First-principles data

GaAlN2 (space group R3m) | DFT (PBE) (remark: without LO-TO splitting) | maximum zone-center phonon frequency (no LO-TO splitting) 691 cm^-1
WSTe (space group R3m, No. 160) | r2SCAN+D3(BJ) | mass density 8.969 g/cc | ⟨d_NN⟩ 2.522 Å | cell length a 3.346 Å | c lattice constant 19.68 Å | mean W-site bond distance (CN = 6) 2.569 Å
Se5S (space group P1, No. 1), under uniaxial strain of +1% in the [001] direction | r2SCAN+D3(BJ) | average lateral strain -0.318 %
SnCl4 (space group P2/c, No. 13), (001) plane strained biaxially by +2.4% | r2SCAN+D3(BJ) (remark: doubtful) | effective mass of electrons 0.89 mₑ
Nb3WO8 (space group Cmmm, No. 65) | DFT (r2SCAN) | mean atomic volume 11.6 Å^3/atom
WMo3O12 (space group Pm), -1% biaxial strain in the (001) plane | DFT (PBEsol) | calculated min. direct gap 2.016 eV
TaReAl10 (space group P312) | DFT-LDA | E_form -0.23 eV per atom
NbSSe (space group R3m, No. 160) | PBE+D3(BJ) | density of states N(E) averaged over approximately E_F ± 0.2 eV 0.887 states/eV per atom | Fermi-surface average of v_F 2.315 10⁵ m/s
YLuO3 (space group P3m1) | DFT (PBE) | single-crystal elastic constant C13 95.64 GPa | single-crystal elastic constant C33 180.4 GPa | single-crystal elastic constant C44 80.27 GPa | ν_H 0.373 | longitudinal wave velocity of the polycrystalline aggregate 5.054 km/s | polycrystalline transverse sound velocity 2.271 km/s
NbVN2 (space group P3m1) | PET-OMAD-S (machine-learned potential) | single-crystal elastic constant C11 250.0 GPa | single-crystal elastic constant C12 205.2 GPa | single-crystal elastic constant C13 214.8 GPa | single-crystal elastic constant C33 404.1 GPa | single-crystal elastic constant C44 -25.65 GPa
CuSbOS (space group R3m, No. 160), pressurized to 4 GPa | PBEsol+D3 | calculated min. direct gap 1.451 eV
VSeTe, 2D sheet, biaxial in-plane strain ε = +1% | DFT (PBEsol) | ionization potential 5.36 eV
ordered Cd0.5Zn0.5Se (space group P-4m2, No. 115), (001) plane strained biaxially by +2% | r2SCAN+rVV10 | effective mass of electrons 0.10 mₑ
B1 LiCl, pressurized to 6 GPa | DFT-LDA | mean atomic volume 13.6 Å^3/atom; vs experimental value: LiCl (Fm-3m) at ambient pressure: volume = 17.00 Å³/atom (diffraction)
ordered Ge0.75Si0.25 (space group P3m1, No. 156) | DFT (r2SCAN) | min. optical phonon freq. at Γ (imag. as negative) 55.78 cm^-1
LuAlO3 (space group Imma), +4.5% shear strain between [100] and [010] | DFT (PBEsol) | effective mass of electrons 0.61 mₑ